Simulation summary

HSE06 hybrid DFT gives a substitutional Ga impurity at the C site (site 1 of 2) in Y2C3N6 (C2/m) (1 in 9) a lattice parameter along the a axis of 14.34 Å, a cell parameter along the b axis of 3.748 Å, a unit cell dimension c of 5.361 Å, an avg. dopant–NN distance (2 neighbors) of 1.723 Å and a relative change in volume per atom of 2.216 %.

r2SCAN meta-GGA gives NiCu3Ru2W2 (Fmmm) a lattice parameter along the a axis of 7.127 Å, a cell parameter along the b axis of 7.343 Å, a unit cell dimension c of 7.952 Å, a mass per unit volume of 13.07 g cm⁻³, an average distance from each atom to its closest neighbor of 2.558 Å and an average distance from Ru to its 12 nearest neighbors of 2.645 Å.

r2SCAN meta-GGA predicts that a substitutional Nb impurity at the Zr site in TiZrBa2O6 (P4mm) (1 in 4) has a lattice parameter along the a axis of 5.762 Å, a unit cell dimension c of 4.153 Å, an avg. dopant–NN distance (6 neighbors) of 2.020 Å and a relative change in volume per atom of -1.189 %.

When MoVO5 (P4/n) is measured, a = 6.608 Å. GGA-PBEsol predicts that MoVO5 (P4/n) has a lattice parameter along the a axis of 6.576 Å and a unit cell dimension c of 4.435 Å.

r2SCAN meta-GGA predicts that a substitutional In impurity at the Zn site (site 2 of 2) in Zn4BeS5 (I-4m2) (1 in 20) has a lattice parameter along the a axis of 3.747 Å, a unit cell dimension c of 26.82 Å, an avg. dopant–NN distance (4 neighbors) of 2.612 Å and a relative change in volume per atom of 1.835 %.

GGA-PBEsol predicts that AlCoMoTi (F-43m) has a lattice parameter along the a axis of 6.069 Å.

rVV10 predicts that Ta3CrSe8 (P-6m2) (remark: not the ground state) has a lattice parameter along the a axis of 3.488 Å and a unit cell dimension c of 25.35 Å.

r2SCAN meta-GGA predicts that Sr substituting for Sc (site 1 of 2) in YSc4AlN6 (C2/m) (1 in 16) has a lattice parameter along the a axis of 10.08 Å, a cell parameter along the b axis of 4.587 Å, a unit cell dimension c of 6.437 Å, an avg. dopant–NN distance (6 neighbors) of 2.482 Å and a relative change in volume per atom of 2.215 %.

r2SCAN meta-GGA predicts that a substitutional S impurity at the O site in CdCu2O4 (I41/a) (1 in 16) has a lattice parameter along the a axis of 5.733 Å, a unit cell dimension c of 9.477 Å, an avg. dopant–NN distance (2 neighbors) of 2.116 Å and a relative change in volume per atom of 4.342 %.

rev-vdW-DF2 predicts that WSTe (P63mc) has a lattice parameter along the a axis of 3.347 Å, a unit cell dimension c of 13.14 Å, a mass per unit volume of 8.952 g cm⁻³, an average distance from each atom to its closest neighbor of 2.535 Å and an average interlayer distance d of 6.568 Å.

r2SCAN meta-GGA predicts that SnZr4C2Sb (P-6m2) has a lattice parameter along the a axis of 3.418 Å, a unit cell dimension c of 14.28 Å, a mass per unit volume of 7.234 g cm⁻³, an average distance from each atom to its closest neighbor of 2.509 Å and a separation of the closest pair of atoms of 2.325 Å.

r2SCAN meta-GGA predicts that Zr substituting for Sn in NiAs-type IrSn (P63/mmc) (12.5% Zr) has a lattice parameter along the a axis of 4.004 Å, a unit cell dimension c of 5.627 Å, an avg. dopant–NN distance (6 neighbors) of 2.759 Å and a relative change in volume per atom of 0.626 %.

In experiments on VBiO4 (I41/amd), a = 7.3, c = 6.457 Å (powder). r2SCAN meta-GGA gives tetragonal zircon VBiO4 (I41/amd) a lattice parameter along the a axis of 7.304 Å and a unit cell dimension c of 6.441 Å.

r2SCAN meta-GGA gives a substitutional Ga impurity at the Sn site in SnGe4 (I41/a) (1 in 6) a lattice parameter along the a axis of 9.206 Å, a unit cell dimension c of 5.832 Å, an avg. dopant–NN distance (4 neighbors) of 2.477 Å and a relative change in volume per atom of -1.553 %.

GGA-PBEsol predicts that SnGeTe2 (Pm) has a lattice parameter along the a axis of 4.404 Å, a cell parameter along the b axis of 4.290 Å and a unit cell dimension c of 12.22 Å.

r2SCAN meta-GGA gives a substitutional Zn impurity at the Al site in AlCoRuTa (F-43m) (1 in 8) a lattice parameter along the a axis of 6.054 Å, an avg. dopant–NN distance (8 neighbors) of 2.642 Å and a relative change in volume per atom of -0.294 %.

r2SCAN meta-GGA gives AlY2CaO (P4/mmm) a lattice parameter along the a axis of 4.750 Å and a unit cell dimension c of 4.712 Å.

r2SCAN meta-GGA gives a substitutional Sn impurity at the As site (next to 3 Ga and 1 In) in Ga3InN2As2 (Pm) (1 in 8) a lattice parameter along the a axis of 6.165 Å, a cell parameter along the b axis of 3.580 Å, a unit cell dimension c of 6.523 Å, an avg. dopant–NN distance (4 neighbors) of 2.592 Å and a relative change in volume per atom of 1.403 %.

r2SCAN meta-GGA predicts that Fr2Se3 (Cc) has a lattice parameter along the a axis of 8.134 Å, a cell parameter along the b axis of 11.91 Å and a unit cell dimension c of 8.500 Å.

r2SCAN meta-GGA predicts that GaSrP (Pnma) has a lattice parameter along the a axis of 7.271 Å, a cell parameter along the b axis of 4.608 Å and a unit cell dimension c of 8.719 Å.

r2SCAN meta-GGA predicts that a substitutional Ca impurity at the Mg site in PdScMg2 (Cmcm) (1 in 12) has a lattice parameter along the a axis of 3.882 Å, a cell parameter along the b axis of 9.987 Å, a unit cell dimension c of 8.535 Å, an avg. dopant–NN distance (12 neighbors) of 3.213 Å and a relative change in volume per atom of 2.677 %.

r2SCAN meta-GGA gives GaMg4Ba5 (P4/mmm) a lattice parameter along the a axis of 4.248 Å, a unit cell dimension c of 22.23 Å, a mass per unit volume of 3.533 g cm⁻³, an average distance from each atom to its closest neighbor of 3.708 Å and a separation of the closest pair of atoms of 3.562 Å.

r2SCAN meta-GGA predicts that a substitutional Li impurity at the Sc site in orthorhombic perovskite AlScO3 (1 in 8) has a lattice parameter along the a axis of 5.246 Å, a cell parameter along the b axis of 7.132 Å, a unit cell dimension c of 4.953 Å, an avg. dopant–NN distance (8 neighbors) of 2.340 Å and a relative change in volume per atom of -0.174 %.

r2SCAN meta-GGA gives Fe substituting for Ni in Pd2Ni2GeSi (P4mm) (1 in 8) a lattice parameter along the a axis of 3.564 Å, a unit cell dimension c of 6.162 Å, an avg. dopant–NN distance (12 neighbors) of 2.575 Å and a relative change in volume per atom of 0.086 %.